Simulation summary

When CuRhTi in C2/c is calculated with HISS, the mean atomic volume is 14 Å³ per atom. We ran SevenNet-l3i5 (machine-learned potential) on Pb2RuCaO6 in R-3 and found that its mean atomic volume is 14 Å³ per atom. When CuF2 in Cmce is calculated with HSE06+D3(BJ), the mean atomic volume is 11 Å³ per atom. In the lab, CuF2 (P21/c) shows a volume of 11.57 Å³/atom (diffraction). We ran PET-MAD-S 1.6 (machine-learned potential) on TiSi3C4 in Pmm2 and found that its mean atomic volume is 11 Å³ per atom. We ran DFT (r2SCAN) on Ga2AgCa3 in P4/mmm and found that its mean atomic volume is 25 Å³ per atom. When 1T-NbSe2 is calculated with BEEF-vdW, the mean atomic volume is 23 Å³ per atom. Experimentally, NbSe2 (P-6m2) has a volume of 21.56 Å³/atom (diffraction). We ran PBEsol+U on Zn2CdBeS4 in R3m and found that its mean atomic volume is 19 Å³ per atom. We ran DFT (r2SCAN) on RbBaBO3 in C2/m and found that its mean atomic volume is 17 Å³ per atom.